First-principles data

As measured, CdCl2 (R-3m) has a band gap of 6.4 eV (single crystal, near-normal-incidence reflectance). We ran HSE06@PBE on CdCl₂ (R-3m, no. 166) and found that its computed energy gap is 4.75 eV.
When the Ni₂PtFe (110) surface (Pmmm, no. 47) (6.4 Å slab) is calculated with GGA-PBE, the ⟨dNN⟩ is 2.520 Å, the film thickness (nucleus to nucleus) is 4.308 Å and the minimum distance between any two atoms is 2.482 Å.
When the point defect Sn(Ge) in ordered Ge₀.₁₂₅Si₀.₈₇₅ (Pm, no. 6) (1 out of 4) is calculated with r²SCAN (remark: doubtful: it includes the strain energy of another functional's geometry), the ΔE_sub is 0.58 eV.
We ran PET-OMAD-S (machine-learned potential) on CdGeN₂ (P3m1, no. 156) and found that its softest optical mode frequency at q = 0 (negative if unstable) is 85.77 1/cm.